DFT results

Au13Cu3 (space group Amm2), neutral Au vacancy (site 2 of 7), 32-atom cell by r²SCAN+SOC -> near-Fermi-level density of states (DOS, window half-width ≈ 0.4 eV) 0.273 states/eV per atom
Rb8K4AsP3 (space group Imm2) by HSE -> heat of formation -0.23 eV atom⁻¹
Hf5NbAl2C4 (space group P3m1), point defect v_Hf^{0} (site 3 of 5), 36-atom cell, from the pure elements by PET-OMat-S (machine-learned potential) -> E_form 4.97 eV
Zr5Al3N (space group P63/mcm), point defect P_N, 1 in 4 by HSE -> near-Fermi-level density of states (DOS, window half-width ≈ 0.4 eV) 0.514 states/eV per atom
Cu3VSe3S (space group R3m) by MACE-MPA-0+D3(BJ) (machine-learned potential) -> cell volume per atom 20.2 Å3/atom
MgPb3S2Se2 (space group R-3m) by r²SCAN -> calculated lowest direct band-gap energy E_dir 0.994 eV
post-perovskite MgGeO3 (space group Cmcm), point defect Nb_Ge, 1 in 6 by DFT-LDA -> calculated largest eigenvalue gap in the neighborhood of the Fermi level 2.146 eV, calculated HOMO-LUMO gap 0.000 eV [measured: undoped MgGeO3 (Pbca): optical gap = 5.68 eV (polycrystal, 295 K, diffuse reflectance)]
B11 TiAu(100) surface (space group P4/nmm), 6.6 Å film by HSE -> calculated VBM–CBM gap 0.00 eV
GaAl3N4 (space group P-1) by r²SCAN -> calculated largest eigenvalue gap in the neighborhood of the Fermi level 3.831 eV, calculated HOMO-LUMO gap 3.831 eV [measured: Al0.75Ga0.25N (alloy, wurtzite, P63mc): band gap = 5.25 eV (film, 300 K, deep-UV photoluminescence)]
Ni2AuSn4 (space group R-3m), point defect Zn_Ni, 1 in 8 by BEEF-vdW (remark: doubtful) -> substitution energy E_sub 0.80 eV
Ag3GaBi3S8 (space group R-3m), point defect v_Bi^{0}, 30-atom cell, from the pure elements by r²SCAN-L (remark: doubtful: it includes the strain energy of another functional's geometry) -> E_form 2.84 eV
Mn2GeBr6 (space group C2/m), Se substituting for Br (next to 2 Ge and 1 Mn), 1 in 24 by DFT-LDA -> calculated largest eigenvalue gap in the neighborhood of the Fermi level 0.862 eV, calculated HOMO-LUMO gap 0.109 eV
Th7Te12 (space group P-6), neutral Te interstitial, 38-atom cell, Te-rich by PET-MAD-S 1.6 (machine-learned potential) -> E_form 2.35 eV
In6N2P3As (space group Cm), point defect Si_As, 1 in 4 by HISS (remark: doubtful) -> net spin magnetic moment per cell 1 μ_B
Ca2MnPd3As4 (space group P-4m2), point defect Zr_Ca, 1 in 8 by GGA-PBEsol -> near-Fermi-level density of states (DOS, window half-width ≈ 0.4 eV) 0.469 states/eV per atom, degree of spin polarisation around EF -1.49 %, max. atomic spin moment ms 3.465 μ_B
Mg3N2(11-20) surface (space group R-3c), 8.1 Å film by HSE -> electron affinity (EA) 2.02 eV
Zr4CN3(110) surface (space group P4/mmm), 6.9 Å film by r²SCAN (remark: doubtful) -> near-Fermi-level density of states (DOS, window half-width ≈ 0.2 eV) 0.218 states/eV per atom
Mg4Zn3O7 (space group Imm2), point defect Cl_O (site 2 of 7), 14.3% Cl by r²SCAN -> lattice constant a 3.155 angstrom, cell length b 4.066 angstrom, unit cell dimension c 25.48 angstrom, doped-site bond distance d_avg, averaged over the 6 nearest neighbours 2.772 angstrom, change in average atomic volume 23.10 %
Zn4SSe3 (space group Cm) by GGA-PBEsol -> optical transition energy (median) 5.486 eV
gamma-Ni2SiO4 by r²SCAN -> heat of formation -1.99 eV atom⁻¹ [measured: formation enthalpy = -1390 kJ/mol (powder, 298.15 K)]
Pt2Cu5Zn (space group Pbam), point defect Mn_Cu (site 3 of 3), 1 in 20 by vdW-DF2 (remark: doubtful: it includes the strain energy of another functional's geometry) -> substitution energy E_sub -0.27 eV
CdGe2O5 (space group P-1), Cu substituting for Cd, 1 in 4 by GGA-PBEsol -> net spin magnetic moment per cell 1 μ_B, max. atomic spin moment ms 0.623 μ_B
HfCoSi(010) surface (space group Pnma), 9.5 Å film by vdW-DF-C09 -> near-Fermi-level density of states (DOS, window half-width ≈ 0.2 eV) 0.813 states/eV per atom
rocksalt PbPo(001) surface, 9.9 Å film by TASK -> valence band maximum below the vacuum level 4.43 eV
Lu2NiGa (space group P4/mmm) by r²SCAN -> lattice constant a 3.347 angstrom, unit cell dimension c 6.910 angstrom, ρ 10.26 g/cm^3, mean nearest-neighbour distance 2.893 angstrom, mean nearest-neighbour (NN) distance of lutetium for a coordination number of 14 3.125 angstrom
Ru2GeSi(110) surface (space group Fm-3m), 6.3 Å film by HSEsol -> calculated VBM–CBM gap 0.00 eV [measured: bulk RuSi0.5Ge0.5 (alloy, P213): band gap = 0.2 eV (electrical transport)]
In3GaPAs3 (space group P3m1), (11-20) surface, 6.3 Å film by GGA-PBEsol -> E_surf 0.55 J/m²
Ti6O (space group Cmmm), (010) surface, 4.1 Å film by PBEsol+DMFT -> largest long-lived d-shell local moment in the paramagnetic state 0.466 μ_B, largest equal-time local magnetic moment of any d shell 1.712 μ_B, mass enhancement factor 1.434
HfTaTi2Se8 (space group C2/m), sheet, 1 layer by r²SCAN+D3(BJ) -> electron work function 5.16 eV
Pb2SnS3, (100) film, about 8 Å thick ({110} on the underlying cubic axes), with Cd for the outermost Pb by rVV10 -> valence band maximum below the vacuum level 5.18 eV
Cd5STe4(100) surface (space group Imm2), 4.5 Å film by WC -> valence band maximum below the vacuum level 5.52 eV
Nb2AlC MAX phase (space group P63/mmc), point defect Pb_Al, 1 in 8 by r²SCAN -> lattice constant a 3.122 angstrom, unit cell dimension c 14.01 angstrom, doped-site bond distance d_avg, averaged over the 12 nearest neighbours 3.030 angstrom, change in average atomic volume 1.517 %